Simulation summary

According to optB88-vdW, LiS6Ti3 in P-3m1 has a D(E) averaged from about 0.4 eV below to about 0.4 eV above EF of 0.357 states/eV per atom.
At the PBE+D3(BJ) level, the neutral F_i defect in CSi5 in Imm2 (30-atom host supercell) shows a D(E) averaged from about 0.4 eV below to about 0.4 eV above EF of 0.114 states/eV per atom.
At the optB88-vdW level, N3Nb2V in P-6m2 shows a D(E) averaged from about 0.4 eV below to about 0.4 eV above EF of 0.207 states/eV per atom.
According to r2SCAN, N2TiZr in Amm2 has a D(E) averaged from about 0.4 eV below to about 0.4 eV above EF of 0.395 states/eV per atom.
According to PBE, the Ga_Fe defect (next to 4 Fe, 4 Ni and 4 Pt) in Fe3Ni3Pt2 in P-4m2 (16.7% Ga doping) has a D(E) averaged from about 0.4 eV below to about 0.4 eV above EF of 0.908 states/eV per atom, a degree of spin polarisation around EF of -51.06 %, a net spin magnetic moment per cell of 19.52 μ_B and a maximum atom-resolved spin moment of 2.925 μ_B.
At the PBEsol level, Ti4Nb2C3N3 in Pm shows a D(E) averaged from about 0.4 eV below to about 0.4 eV above EF of 0.333 states/eV per atom.
According to SCAN, the neutral Ti_Nb defect in Al9Nb2Ti in C2/m (24-atom host supercell) has a D(E) averaged from about 0.4 eV below to about 0.4 eV above EF of 0.302 states/eV per atom.
At the PBE level, a neutral N-on-C antisite in Hf3CN2 in I4/mmm (30-atom cell) shows a D(E) averaged from about 0.4 eV below to about 0.4 eV above EF of 0.246 states/eV per atom.
According to LDA, a freestanding sheet of SeTeV has a D(E) averaged from about 0.4 eV below to about 0.4 eV above EF of 0.723 states/eV per atom, a degree of spin polarisation around EF of -8.86 % and a maximum atom-resolved spin moment of 0.645 μ_B.
According to PBE+D3(BJ), the P_S defect (next to 3 Zr) in MoS4Zr in P-6m2 (-1.6% (0001) epitaxial strain, dopant fraction 1/16) has a D(E) averaged from about 0.4 eV below to about 0.4 eV above EF of 0.264 states/eV per atom.
At the PBEsol level, CN2Nb2Zr in I4/mmm shows a D(E) averaged from about 0.4 eV below to about 0.4 eV above EF of 0.392 states/eV per atom.
According to r2SCAN, AgSe in F-43m has a D(E) averaged from about 0.4 eV below to about 0.4 eV above EF of 0.815 states/eV per atom.
At the r2SCAN level, the neutral He_i defect in Al6LuTh in P-6m2 (24-atom host supercell) shows a D(E) averaged from about 0.4 eV below to about 0.4 eV above EF of 0.345 states/eV per atom.
According to PBEsol, the neutral O_i defect in AsIn4P3 in R-3m (32-atom host supercell) has a D(E) averaged from about 0.4 eV below to about 0.4 eV above EF of 0.372 states/eV per atom.
According to PBE, the neutral Ni_Si defect (site 2 of 2) in Ni16Si7V6 G-phase (29-atom host supercell) has a D(E) averaged from about 0.4 eV below to about 0.4 eV above EF of 0.988 states/eV per atom, a degree of spin polarisation around EF of 23.00 %, a net spin magnetic moment per cell of 6.131 μ_B and a maximum atom-resolved spin moment of 0.777 μ_B.
According to PBEsol, Ni3Pt5GeSi3 in Pm has a D(E) averaged from about 0.4 eV below to about 0.4 eV above EF of 0.293 states/eV per atom.
According to BLYP, C15 Fe2Zr in Fd-3m has a D(E) averaged from about 0.4 eV below to about 0.4 eV above EF of 0.905 states/eV per atom, a degree of spin polarisation around EF of -14.52 % and a maximum atom-resolved spin moment of 1.723 μ_B. Experiment gives it an ordered moment of 2.11 μB (single crystal, for Fe, 4.2 K, polarized and unpolarized neutron diffraction).
According to WC, vanadium aluminum carbide MAX phase in P63/mmc has a D(E) averaged from about 0.4 eV below to about 0.4 eV above EF of 0.560 states/eV per atom.
According to LAK, the neutral Vac_Si defect in FeB-type zirconium monosilicide (32-atom host supercell) has a D(E) averaged from about 0.4 eV below to about 0.4 eV above EF of 0.416 states/eV per atom.
At the PBEsol level, the Pb_Hf defect in CHfNZr in R3m (1 out of 7) shows a D(E) averaged from about 0.4 eV below to about 0.4 eV above EF of 0.250 states/eV per atom.
At the PBE level, the Ga_Si defect (site 4 of 9) in Si9Sn5 in Cm (1 out of 27) shows a D(E) averaged from about 0.4 eV below to about 0.4 eV above EF of 0.095 states/eV per atom.
At the rev-vdW-DF2 level, the Sb_Te defect (site 1 of 3) in MoSeTe3Ti in P3m1 (1 out of 12) shows a D(E) averaged from about 0.4 eV below to about 0.4 eV above EF of 0.494 states/eV per atom.
According to r2SCAN, the neutral Vac_N defect in AlGaNP in Pmm2 (32-atom host supercell) has a D(E) averaged from about 0.4 eV below to about 0.4 eV above EF of 0.098 states/eV per atom.
At the PBEsol level, Ta substituting for Ti in TiMo7 in Cmmm (1 in 4) shows a D(E) averaged from about 0.4 eV below to about 0.4 eV above EF of 0.535 states/eV per atom.